First-principles data

- Sn5Ge4 (#147): DFT (r2SCAN) density 5.49 g/cm³, cohesive energy of the solid 3.46 eV atom⁻¹, density of states at the Fermi energy 0.157 per eV per atom
- NiFeAl2S5 (#194): r²SCAN+rVV10 atomic volume 19.1 Å^3/atom
- Nb4Ni5Si3 (P21/m): DFT (r2SCAN) density 8.02 g/cm³, cohesive energy of the solid 5.89 eV atom⁻¹, density of states at the Fermi energy 0.729 per eV per atom
- Ti2O3(SO4) (#5): r²SCAN+rVV10 formation energy per atom -2.53 eV atom⁻¹
- Cu2Mn4WTe8 (#111): r²SCAN+rVV10 atomic volume 28.3 Å^3/atom
- Y2NiSnSe6 (#62): DFT (r2SCAN) atomic volume 23.6 Å^3/atom
- hexagonal Mn3Ge (#194): DFT (r2SCAN) largest site-resolved magnetic moment 3.67 μ_B, μ_0M_s 0.56 T, absolute DOS spin polarization at EF 27 %, E(lowest non-FM order) − E(FM) -88 meV per magnetic atom [experimental value: ordered moment = 2.5 μB (for Mn, roughly, at 100 K, by neutron diffraction, on a powder); Mn3Ge (D0_22, I4/mmm): saturation magnetisation = 0.09 T (298 K)]
- NaScGaZr2N5 (#156): DFT (r2SCAN) density 5.24 g/cm³, formation energy with respect to competing phases 44 meV per atom, cohesive energy of the solid 5.81 eV atom⁻¹
- Rb6As2TeSe3S4 (#11): hybrid DFT (HSE06) theoretical Eg^dir 2.58 eV, density 3.37 g/cm³, formation energy with respect to competing phases 16 meV per atom
- SrLa3SbSe4 (#129): DFT (r2SCAN) density 5.95 g/cm³, formation energy with respect to competing phases 79 meV per atom, cohesive energy of the solid 5.01 eV atom⁻¹, density of states at the Fermi energy 0.28 per eV per atom
- SrSc2O2 (#139): DFT (r2SCAN) (remark: the magnetic order is undecided) largest site-resolved magnetic moment 0.28 μ_B, μ_0M_s 0.04 T, absolute DOS spin polarization at EF 2 %
- FeNb2O7 (#2): r²SCAN+U+rVV10 magnetic moment 0.05 Bohr magnetons per atom